First-principles data

* Na3SrNiBi5 intermetallic (P2_1/m): r2SCAN+rVV10 volume 27.4 Å³/atom
* ordered Hg0.5Cd1.5AsBr (Pmma): r2SCAN+rVV10 volume 29.7 Å³/atom
* SrPb4Te5 (R-3m): r2SCAN+rVV10 volume 34.8 Å³/atom
* ordered Ga0.25Al0.75N (R3m): HSE06 hybrid DFT volume 10.6 Å³/atom
* BiTeI (Pmmn): rev-vdW-DF2 volume 38.9 Å³/atom
* Pt2Ga2Al (P-3m1): r2SCAN meta-GGA volume 16.2 Å³/atom
* BiMnO3 (bismuth manganese oxide) (R3): r2SCAN+U volume 12.4 Å³/atom
* CoO2 (Pnma): r2SCAN meta-GGA volume 9.1 Å³/atom [expt.: CoO2 (Cm): volume 10.12 Å³/atom (diffraction)]
* Tl2GeS4 (P2_1/c): r2SCAN+rVV10 volume 26.7 Å³/atom
* TaNb2Ga intermetallic (P4_2/mmc): r2SCAN meta-GGA volume 17.2 Å³/atom
* NaPd3Tl4Pb (P6/mmm): r2SCAN meta-GGA volume 24.5 Å³/atom
* ordered AuIn0.5Ga0.5Te2 (I-4): r2SCAN meta-GGA volume 33.6 Å³/atom